With PBEsol, we obtain for ZrSrBaO₄ (Cmcm) (remark: doubtful) a CBM effective mass of 0.52 m_e. With PET-OMat-S+D3(BJ) (machine-learned potential), we obtain for Al₅Ga₃Sb₃As₅ (Cm) a v_L (polycrystal) of 4.912 km s⁻¹, a polycrystalline shear wave velocity of 2.772 km s⁻¹ and a Debye temperature Θ_D from the average sound velocity of 313.6 K. With PBEsol, we obtain for the (010) surface of NbLaBa₂O₆ (C2/m) (9.1 Å slab) an electron affinity (EA) of 2.90 eV. With PBEsol, we obtain for the (100) surface of SnSi₂ (I4/mmm) (6.7 Å slab) a surface energy per unit area of 0.46 J/m^2. In the lab, InS (Pnnm) shows a band gap of 2.07 eV (orthorhombic, 4.2 K). Calculations on orthorhombic InS (Pnnm) with PBE0 yield a calculated VBM–CBM gap of 2.19 eV. Calculations on the (112̄0) surface of Cd₂AsCl (P3m1) (9.0 Å slab) with PBE yield an IP of 5.14 eV. Calculations on Ag incorporated on the Zn sublattice in ZnMg₂S₃ (Immm) (substitution level 1/5) with PBE yield a substitution energy E_sub of 1.57 eV. In the lab, LaC2 (I4/mmm) shows a band gap of 0 eV (a metal, no gap). With r2SCAN, we obtain for LaC2 (Fmmm) a calculated VBM–CBM gap of 0.00 eV. Calculations on Al₈YLa₃ (P4̄m2) with PBE yield a ρ of 4.543 g cm⁻³, an average nearest-neighbour interatomic distance of 2.995 Å, a length of lattice vector a of 5.715 Å, a lattice parameter c of 8.075 Å, a mean interatomic distance between yttrium and its 16 nearest neighbouring atoms of 3.372 Å and a mean interatomic distance between lanthanum and its 16 nearest neighbouring atoms of 3.392 Å. With PBEsol, we obtain for a neutral interstitial Li atom in Al₃InO₆ (R3) (40-atom supercell) a maximum host-atom displacement Δr_max of 0.239 Å. Calculations on the (010) surface of Al₄InP₃As₂ (Cm) (4.0 Å slab) with HSE06 yield a calculated direct band gap of 2.912 eV. With LDA, we obtain for a sheet of HgSnSe3 (P3m1) (2 layers) (remark: doubtful) a work function of 6.11 eV. Calculations on CdZnLi₄Cl₈ (F4̄3m) with PBEsol yield a cell volume per atom of 20.2 Å³/atom. As measured, MgZnO2 (alloy, P63mc) has a band gap of 4.5 eV (film). Calculations on MgZnO2 (P3m1) with B3LYP+D4 yield a calculated maximum bandgap in the neighbourhood of the Fermi energy of 3.923 eV and a calculated energy gap between occupied and unoccupied states of 3.923 eV. With PW91, we obtain for Y2TaNbO8 (P1) a calculated VBM–CBM gap of 2.77 eV. Calculations on MoSeTe (P2₁/m) with PBE+D3(BJ) yield an electronic DOS in a window of about ±0.4 eV centered on the Fermi energy of 0.352 states/eV per atom.